DFT results

Pt3Pd (space group P63/mmc) by TASK → density of states within about 0.2 eV of the Fermi level 1.704 states/eV per atom
V3RhAu (space group I4mm), Mn substituting for Rh, 1 in 5 by MACE-MPA-0 (machine-learned potential) → substitution energy 0.56 eV
La5NS4 (space group R-3m), (11-20) surface, 7.9 Å film by DFT-PBEsol → surface energy 1.11 J/m2
Ta2NbSi3C6 (space group P3m1), neutral Si-on-C antisite (site 1 of 6), 36-atom cell, from the pure elements by r2SCAN+SOC (remark: doubtful: it includes the strain energy of another functional's geometry) → formation energy 2.54 eV
Pd₅Au (010) surface (space group C2/m), film 16.6 angstroms in thickness by HSE12s → theoretical band gap 0.00 eV
cubic perovskite BaMoO₃ by PBEsol+DMFT → largest lasting moment of a d shell in the paramagnet 0.494 μB, largest instantaneous moment of a d shell 1.790 μB
TaOI₂ (space group C2/m) by r2SCAN+D3(BJ) → volume 27.0 Å³/atom [expt.: volume 26.61 Å³/atom (293 K, diffraction)]
BaMn2Ge2 (space group I4/mmm), (101) surface, 7.7 Å film by DFT-PBEsol → density of states within about 0.2 eV of the Fermi level 0.717 states/eV per atom, spin polarisation near the Fermi level -19.67 %, largest spin moment on one atom 2.703 μB